Calculated properties

formula	space group	system	experimental value	method	remark	result
TiAg	P4/nmm	-	formation enthalpy -3.199 kJ/mol (powder, direct synthesis calorimetry)	DFT-LDA	-	ΔHf -0.1 eV/atom
brucite MgH2O2	P-3m1	sheet, 1 layer	-	PBE+rVV10L	-	CBM depth below vacuum 1.3 eV
SiGe2N4	P21/m	-	-	DFT (PBE)	-	GH 89.92 GPa; modulus of elasticity (Hill average) 233.6 GPa; E_mix (ref. Ge3N4 and Si3N4, both P63/m) 9.066 meV atom⁻¹
fluorite-type CoSi2	Fm-3m	neutral Si vacancy, 24-atom cell	-	DFT-LDA	-	electronic DOS in a window of about ±0.4 eV centered on the Fermi energy 0.431 states/eV per atom
ZrTiO4	C2/m	(100) surface, 12.2 Å film	-	DFT (PBE)	doubtful: it includes the strain energy of another functional's geometry	specific surface energy 0.8 J m⁻²
MgZnO2(11-20)	P3m1	6.6 Å film	-	DFT (PBE)	-	CBM depth below vacuum 3.6 eV
In2GaP3	P3m1	neutral Ga-on-P antisite (next to 1 Ga and 3 In), 24-atom cell	-	DFT (PBEsol)	-	average outward movement of the atoms coordinating the defect site 0.065 Å; largest displacement of a host atom 0.132 Å
Rb3Bi	P63/mmc	neutral bismuth vacancy, 24-atom cell, Rb-rich	-	PBE+D3(BJ)	doubtful: it includes the strain energy of another functional's geometry	E_form 0.6 eV
In2ScGaO6	R3	-	-	DFT-LDA	doubtful: it includes the strain energy of another functional's geometry	E_mix (ref. InScO3 and InGaO3, both R3c) 2.666 meV atom⁻¹
Ni3In2Sb2	C2/m	-	-	PET-OMat-S (machine-learned potential)	-	B0 92 GPa
KPt2Se3	R-3m	neutral selenium vacancy, 24-atom cell	-	r2SCAN meta-GGA	-	average outward movement of the atoms coordinating the defect site -0.150 Å; largest displacement of a host atom 0.456 Å
epsilon-TaN(10-10)	P-62m	15.0 Å film	-	DFT (PBEsol)	-	specific surface energy 3.7 J m⁻²
InGa3Al4	Pm	-	-	r2SCAN meta-GGA	-	ΔHf 0.1 eV/atom
CaCN2	C2/m	neutral C vacancy, under -0.5% of biaxial strain in the (0001) plane, 32-atom cell	-	rSCAN	-	largest local spin magnetic moment μ_spin 0.541 Bohr magnetons
BiSbSTe2	R3m	2D form, 1 layer	-	PBE+D3(BJ)	doubtful	ionization potential 5.1 eV
In2AlPAs2	Cm	neutral arsenic-on-aluminum antisite, 30-atom cell	-	HSEsol	-	calculated largest energy gap near the Fermi level 1.296 eV; calculated energy gap between occupied and unoccupied states 1.296 eV
delafossite AgInO2	R-3m	Sn substituting for In, 1 in 7	-	PET-OMAD-S (machine-learned potential)	-	substitution energy E_sub -0.1 eV
GaAl3As4	Amm2	neutral interstitial gallium, 64-atom cell	undoped Ga0.25Al0.75As (alloy, F-43m): band gap 2.0 eV (300 K, indirect, Schottky barrier photoresponse)	DFT (PBEsol)	-	calculated largest energy gap near the Fermi level 0.985 eV; calculated energy gap between occupied and unoccupied states 0.000 eV
2H-AgCoO2(11-20)	-	4.3 Å film	-	DFT (PBE)	-	electron work function 4.6 eV
SnGeSi2O8	Immm	neutral oxygen vacancy (next to 2 Si), 36-atom cell, from the pure elements	-	r2SCAN meta-GGA	-	E_form 4.3 eV
HfTi2GeO8	C222	neutral oxygen vacancy (next to 1 Hf and 2 Ti), 36-atom cell	-	MS2	-	calculated largest energy gap near the Fermi level 2.545 eV; calculated energy gap between occupied and unoccupied states 0.378 eV
GaSbTe3	R3m	-	-	DFT-LDA	-	ΔHf -0.1 eV/atom
TiW5	Cmmm	(010) surface, 13.5 Å film	-	DFT (PBE)	-	electron work function 4.8 eV
CdZnTe2	P3m1	(11-20) surface, 9.0 Å film	-	DFT (PBE)	-	ionization potential 5.4 eV
PbCdTe2	R-3m	bismuth-for-cadmium substitution, 25% Bi	-	DFT (PBE)	doubtful	electronic DOS in a window of about ±0.4 eV centered on the Fermi energy 0.245 states/eV per atom
Al8GeP7	Cm	close pair	-	DFT (PBE)	doubtful	pair interaction energy (negative = attractive) -0.714 eV
B2 CoSi(1 1 0)	-	5.8 Å film	-	DFT (PBEsol)	-	electronic DOS in a window of about ±0.2 eV centered on the Fermi energy 0.627 states/eV per atom; spin polarization ratio near the Fermi energy 2.61 %; largest local spin magnetic moment μ_spin 0.173 Bohr magnetons
ZrGeTe4(1 1 0)	Cmc21	3.9 Å film	-	r2SCAN meta-GGA	-	mean nearest-neighbor separation 2.684 Å; slab thickness d between the centres of the outermost atoms 4.414 Å; shortest interatomic distance 2.600 Å
Cu2OSe	P-4m2	neutral O interstitial, 32-atom cell	-	DFT (PBE)	-	largest displacement of a host atom 0.932 Å
ScIn3O6	R3	-	-	DFT (PBEsol)	-	GH 66.44 GPa; modulus of elasticity (Hill average) 176.5 GPa; C11 287.3 GPa; C12 152.1 GPa; C13 116.9 GPa; C33 219.1 GPa
K12C2TeSe	P2/m	-	-	MACE-MPA-0 (machine-learned potential)	-	volume per atom 48 Å³/atom
Ag	Fm-3m	(001) surface, 4.1 Å film	-	r2SCAN meta-GGA	-	electronic DOS in a window of about ±0.2 eV centered on the Fermi energy 0.311 states/eV per atom